Calculations on ZnScNb<sub>2</sub>N<sub>5</sub> (R3m, no. 160) with DFT (r2SCAN) yield a volume of 11.0 Å³ per atom. Calculations on Hf2TaWTc3Zn (P4mm) with DFT (r2SCAN) yield a volume of 16.5 Å³ per atom. Calculations on CsAuCd<sub>2</sub> (R3m, no. 160) with DFT (r2SCAN) yield a volume of 34.6 Å³ per atom. With DFT (r2SCAN), we obtain for CsRuO2 (Cmcm) a volume of 24.6 Å³ per atom. With r2SCAN+U+rVV10, we obtain for Ga2TiO4Se (P21/c) a volume of 13.3 Å³ per atom. Calculations on kotulskite (PdTe) (P63/mmc) with r2SCAN+rVV10 yield a volume of 21.4 Å³ per atom. In the lab, it shows a volume of 21.17 Å³/atom (diffraction). With DFT (r2SCAN), we obtain for RbK5Si6B18 (P-3m1) a volume of 13.1 Å³ per atom. Calculations on NaAgSiF<sub>6</sub> (P-31c, no. 163) with DFT (r2SCAN) yield a volume of 13.2 Å³ per atom.